Calculations on Cs3SbTe4 (space group No. 1) with HSE06 yield a calculated direct gap E_g^dir of 1.89 eV.
With r2SCAN+rVV10, we obtain for LuCl3 (space group No. 63) a calculated direct gap E_g^dir of 4.31 eV.
Calculations on Cs2LiTbCl6 (space group No. 225) with HSE06 (remark: 4f levels left out) yield a calculated direct gap E_g^dir of 6.37 eV.
Calculations on vacancy-ordered double perovskite Rb2PtBr6 with HSE06 yield a calculated direct gap E_g^dir of 2.11 eV.
Calculations on Y2O2(SO4) (space group No. 15) with r2SCAN yield a calculated direct gap E_g^dir of 5.95 eV.
Calculations on NaInO2 (space group No. 166) with HSE06 yield a calculated direct gap E_g^dir of 3.69 eV. Experiment gives it a band gap of 3.9 eV (rhombohedral delafossite, powder, diffuse reflectance spectroscopy).
Calculations on fluorite-type MgF2 with r2SCAN yield a calculated direct gap E_g^dir of 8.03 eV. As measured, MgF2 (P42/mnm) has an optical gap of 11.8 eV (single crystal).
Calculations on YAgS2 (space group No. 1) with HSE06 yield a calculated direct gap E_g^dir of 2.65 eV.
With r2SCAN+rVV10, we obtain for Cs2PdPt2S4 (space group No. 70) a calculated direct gap E_g^dir of 1.37 eV.
With HSE06, we obtain for TlSe-type In0.5Ga0.5Se a calculated direct gap E_g^dir of 0.17 eV.
Calculations on K4FeCrO8 (space group No. 31) with r2SCAN+U yield a calculated direct gap E_g^dir of 2.18 eV.
With HSE06, we obtain for B2 RbH a calculated direct gap E_g^dir of 4.30 eV. Experiment gives RbH (Fm-3m) an optical gap of 4.91 eV (at an unstated temperature, by optical transmission).